{"compound": "Co₂NiAl", "space_group": "I4/mmm", "method": "GGA-PBE", "cell parameter a [Å]": 3.543, "unit cell dimension c [Å]": 7.283, "crystal density [g/cc]": 7.394, "mean NN distance [Å]": 2.505}
{"compound": "ordered HfS₀.₂₅Se₁.₇₅", "space_group": "Cm", "system": "(100) in-plane biaxial strain of -1.2%", "method": "PBE+D3(BJ)", "cell parameter a [Å]": 25.06, "b-axis length [Å]": 3.662, "unit cell dimension c [Å]": 6.325, "crystal density [g/cc]": 7.676, "mean NN distance [Å]": 2.626, "minimum first-shell coordination distance d_min of Se [Å]": 2.653}
{"compound": "Ti₃Mo₃C₂N₄", "space_group": "P3̄m1", "method": "r2SCAN meta-GGA", "cell parameter a [Å]": 2.937, "unit cell dimension c [Å]": 16.32, "crystal density [g/cc]": 6.968, "mean NN distance [Å]": 2.161, "minimum first-shell coordination distance d_min of N [Å]": 2.165, "longest N bond length in the first coordination shell [Å]": 2.205}
{"compound": "CsO3Cl", "space_group": "R3m", "method": "GGA-PBE", "cell parameter a [Å]": 6.482, "crystal density [g/cc]": 3.334, "mean NN distance [Å]": 1.869, "minimum first-shell coordination distance d_min of Cl [Å]": 1.510, "longest Cl bond length in the first coordination shell [Å]": 1.510, "lab value": "a = 6.424, c = 8.254 Å (298 K, X-ray diffraction), density = 3.57 g/cm³ (hexagonal, 298 K)"}
{"compound": "BiNiSe₃", "space_group": "C2/m", "system": "4.5 GPa", "method": "rVV10", "remark": "doubtful", "cell parameter a [Å]": 6.856}
{"compound": "YHfRu₂", "space_group": "P4/mmm", "system": "(001) in-plane biaxial strain of -2.4%", "method": "GGA-PBE", "cell parameter a [Å]": 3.224, "unit cell dimension c [Å]": 6.844, "crystal density [g/cc]": 10.96, "mean NN distance [Å]": 2.811, "minimum first-shell coordination distance d_min of Y [Å]": 2.936, "longest Y bond length in the first coordination shell [Å]": 3.422}
{"compound": "Ta₂V₃Si₃C", "space_group": "P6₃/mcm", "method": "GGA-PBE", "cell parameter a [Å]": 7.238, "unit cell dimension c [Å]": 5.366}
{"compound": "ordered In₀.₅Ga₀.₅N", "space_group": "P3m1", "system": "(0001) in-plane biaxial strain of -2%", "method": "GGA-PBEsol", "cell parameter a [Å]": 3.287, "unit cell dimension c [Å]": 5.566, "crystal density [g/cc]": 6.778, "mean NN distance [Å]": 1.978, "minimum first-shell coordination distance d_min of Ga [Å]": 1.915, "longest Ga bond length in the first coordination shell [Å]": 1.995}